First-principles data

At the GGA-PBEsol level, MgZn2O3 (P3m1) (P3m1 order with 17% unlike pairs) shows a ΔEf of -1.90 eV/atom. At the HSE06@PBE level, a freestanding sheet of ZrSnS4 (uniaxial ΔL/L0 = +3% along the in-plane direction orthogonal to a shortest lattice vector) shows an IP of 7.09 eV. According to PBE+D3(BJ), WPI (P-6m2) has a cell length a of 3.332 Å, a c lattice constant of 12.19 Å, a D_calc of 9.684 g/cm³ and an average distance from each atom to its closest neighbor of 2.616 Å. At the rev-vdW-DF2 level, ordered In0.5Ga0.5Se (P3m1) (uniaxial strain ε = -1.5% along [11-20]) shows a volume per atom of 27.1 Å^3/atom. According to LDA, soda niter (NaNO3) (at 2 GPa) has a CBM effective mass of 2.48 mₑ. According to PET-MAD-S 1.6 (machine-learned potential), ordered Zr1.5Ti0.5N (Pm) ((010) plane strained biaxially by +1.2%) has an E_strain of 4.353 meV per atom and a mean in-plane stress (negative in compression) of 3.776 GPa. According to GGA-PBEsol, tetragonal PbTiO3 (uniaxial strain ε = +1% along [001]) has an E_strain of -0.055 meV per atom and a tension-positive uniaxial stress of 0.130 GPa. According to r2SCAN+D3(BJ), Zn6SSe5 (R3) has a calculated min. direct gap of 2.089 eV. At the GGA-PBE level, Mo3Fe3AlGe (Pm) ((010) plane strained biaxially by +2.4%) shows a volume per atom of 14.4 Å^3/atom. According to LDA, L12 NiPt3 (Pm-3m) has a second-order elastic constant C12 of 247.7 GPa, a second-order elastic constant C44 of 133.1 GPa, a largest atomic spin magnetic moment of 0.546 μB, a VRH Poisson's ratio of 0.343, a vL (polycrystal) of 4.707 km s⁻¹ and a shear sound speed (polycrystalline) of 2.301 km s⁻¹. According to PBE+D3, Bi3As5 (R3m) (at 2 GPa) (remark: doubtful) has an electronic density of states near the Fermi level (within about 0.2 eV) of 0.075 states/eV per atom. According to GGA-PBE, ZrTiTaN3 (P3m1) has a volume per atom of 10.8 Å^3/atom. According to r²SCAN, RhCu (Cm) (remark: doubtful: it includes the strain energy of another functional's geometry) has a ΔEf of 0.06 eV/atom. According to PBE+rVV10L, TiVO3 (R3c) has a largest atomic spin magnetic moment of 1.789 μB. At the WC level, WRu2 (Fd-3m) shows an electronic density of states near the Fermi level (within about 0.2 eV) of 1.313 states/eV per atom. At the GGA-PBEsol level, In3AsSb2 (I-4m2) shows a ΔEf of -0.10 eV/atom. According to GGA-PBE, ZnCr2O4 (I4_1/amd) has a calculated min. direct gap of 1.414 eV. According to LDA, ordered W0.5Mo0.5Te2 (P-6m2) ((0001) plane strained biaxially by -0.75%) has a harmonic average of the effective mass of holes over crystal directions of 0.554 mₑ. At the LDA level, ordered InP0.5As0.5 (P-4m2) (uniaxial strain ε = +3% along [001]) shows an E_strain of 4.082 meV per atom and a tension-positive uniaxial stress of 1.735 GPa. At the HSE06@PBE level, Ga3AlO6 (Cm) (at 7.5 GPa) shows a calculated min. direct gap of 4.549 eV. In experiments on Al0.5Ga1.5O3 (alloy, monoclinic beta, C2/m), the band gap is 5.15 eV (film, XPS energy loss onset). According to GGA-PBE, HfTaC2 (R-3m) ((0001) plane strained biaxially by -1%) has a volume per atom of 11.7 Å^3/atom. At the GGA-PBE level, ZrTi3Si3Ge (Pm) ((010) plane strained biaxially by +1.5%) shows an electronic density of states near the Fermi level (within about 0.2 eV) of 0.325 states/eV per atom, an E_strain of 5.568 meV per atom and a mean in-plane stress (negative in compression) of 3.530 GPa. At the GFN1-xTB (tight binding) level, ordered W0.875Mo0.125 (C2/m) (uniaxial strain ε = -1.6% along [010]) shows a volume per atom of 17.1 Å^3/atom. According to GGA-PBE, VFeZn12 (Cmmm) has a largest atomic spin magnetic moment of 2.010 μB. According to LDA, CoPd3 (P-6m2) (at 2 GPa) has a volume per atom of 13.2 Å^3/atom. At the GGA-PBE level, Sc2PBr (P4/mmm) (at 12 GPa) shows an electronic density of states near the Fermi level (within about 0.2 eV) of 1.106 states/eV per atom and a mean Fermi velocity ⟨vF⟩ of 2.876 10⁵ m/s. According to GGA-PBE, MgGa2P2 (R-3m) has a lowest Γ-point phonon frequency excluding acoustic modes (imaginary reported as negative) of 85.41 1/cm. According to GFN1-xTB (tight binding), wurtzite GaP (P6_3mc) has a second-order elastic constant C44 of 31.52 GPa, a VRH Poisson's ratio of 0.264, a calculated Vickers hardness (empirical relation) of 5.842 GPa, a vL (polycrystal) of 5.704 km s⁻¹, a shear sound speed (polycrystalline) of 3.230 km s⁻¹ and a Debye temperature from elastic constants of 378.5 K. Experimentally, GaP (F-43m) has a Poisson's ratio of 0.31 (single crystal), a Knoop hardness of 9.45 GPa (25 g load, varies by ±1550 MPa with indenter orientation), a longitudinal speed of sound of 6.3 km/s and a transverse speed of sound of 3.75 km/s. Experimentally, GaP (zincblende, F-43m) has a Debye temperature of 445 K. At the r²SCAN level, a sheet of SnPtS4 (on the lattice of SnPtSe4) shows an IP of 6.64 eV. According to PET-OMAD-S (machine-learned potential), Cs4GaNbBr12 (R-3m) (uniaxial strain ε = -0.5% along [1-100]) has a volume per atom of 33.9 Å^3/atom. At the GGA-PBE level, In2GaAlO6 (R3) (uniaxial strain ε = +1% along [0001]) shows a volume per atom of 11.1 Å^3/atom. At the PW91 level, Ir3Co (Cmmm) shows a magnetic moment of 0.00 μB/atom.